First-principles data

compound; symmetry; system; theory; remark; calculated E_g (direct) [eV]; observed
HfSi3O8; Fmm2; at 6 GPa; GLLB-SC; -; 9.700; -
ScNbO4; P-4m2; -; DFT (PBE); -; 2.154; ScNbO4 (monoclinic wolframite-type, P2/c): band gap = 4.8 eV (powder, UV-vis diffuse reflectance)
Cd2HgS2Se; #156; -; DFT (PBE); doubtful: the gap is so narrow that the bands may be crossed or inverted; 0.033; -
β-trimagnesium diarsenide; -; -; PBE0; -; 2.380; Mg3As2 (cubic, Ia-3): band gap = 2.6 eV
ordered Ge0.2Si0.8C; #156; under biaxial strain of +1% in the (0001) plane, other dimensions fixed; DFT (PBE); -; 2.753; -
ordered Ge2.5Si0.5N4; #6; -0.5% axial strain in the [010] direction; HSE06@PBE; -; 4.021; -
ordered AlAs0.5Sb0.5; #160; under biaxial strain of +1.5% in the (0001) plane, other dimensions fixed; PBEsol0; -; 1.688; -
ZB gallium monoarsenide; -; -; HSE06 hybrid DFT; -; 1.399; band gap = 1.4 eV (zincblende)